DFT results

Sn2Al3IrScY2 [#38] was studied in DFT (PBEsol), where its Debye temperature (elastic) equals 371.9 K.

GeSi5 [#164] (+2% strain along [0001], no Poisson relaxation) was studied in CHGNet 0.3.0 (machine-learned potential), where its ΔE vs. the undeformed cell equals 2.375 meV atom⁻¹ and its axial stress under uniaxial loading (tensile positive) equals 1.665 GPa.

Within GW (G0W0 from HSE06), GaHg2NaSe3S [#8] is found to have a computed bandgap of 1.45 eV.

SnNiCu2 [#123] was studied in MACE-MPA-0 (machine-learned potential), where its ΔEf equals -0.05 eV/atom. Measurements on SnNiCu2 (alloy, Fm-3m) find a formation enthalpy of -56.39 kJ/mol (298 K, tin solution drop calorimetry).

C2H6Zn [#14] was studied in HSE06+D3, where its computed bandgap equals 5.46 eV.

Al2Na2As3 [#14] ((010) biaxial strain, ε = +1.2%) was studied in PET-MAD-S 1.6 (machine-learned potential), where its ΔE vs. the undeformed cell equals 1.530 meV atom⁻¹ and its mean in-plane stress (negative in compression) equals 0.886 GPa.

Within DFT (PBEsol), K2CsI3 [#164] is found to have a wavenumber of the lowest-lying optical phonon at the Brillouin zone centre (negative if imaginary) of 37.68 cm-1.

TiAl2SrO6 [#155] was studied in optB88-vdW, where its harmonic mean of the directional hole effective masses equals 1.323 m₀.

Within DFT (PBEsol), Cu2SnTe3 [Cm] (Imm2 order) is found to have an electronic DOS in a window of about ±0.4 eV centered on the Fermi energy of 0.233 states/eV per atom.

Within PBEsol+DMFT, Pd3Pt3Ge8 [Pm] (Pm order with 75% unlike pairs) is found to have a maximum dynamically screened moment of a d shell in the paramagnetic state of 0.022 Bohr magnetons, a max. d-shell μ_inst of 0.781 Bohr magnetons and a quasiparticle mass enhancement of 1.007.

Within MACE-MPA-0 (machine-learned potential), cubic GaMn3 [#225] ((111) biaxial strain, ε = +2%) is found to have a ΔE vs. the undeformed cell of 9.907 meV atom⁻¹ and a mean in-plane stress (negative in compression) of 6.177 GPa.

rock-salt AlN (uniaxial strain ∥ [001]: +1.5%) was studied in WC, where its computed bandgap equals 4.46 eV. As measured, unstrained AlN (wurtzite, P63mc) has a band gap of 6.2 eV (300 K, direct).

Ga6NP5 [P3m1] (+0.5% biaxial strain in the (0001) plane) was studied in DFT (PBEsol), where its computed bandgap equals 0.00 eV.

Within r2SCAN meta-GGA, VSrO2H [#123] is found to have a cell volume per atom of 11.4 Å³ per atom.

Within HSE06 hybrid DFT, Co2Pd3 [#65] is found to have a computed bandgap of 0.00 eV.

Within r2SCAN meta-GGA, ScY3O6 [#146] is found to have a cell volume per atom of 13.7 Å³ per atom.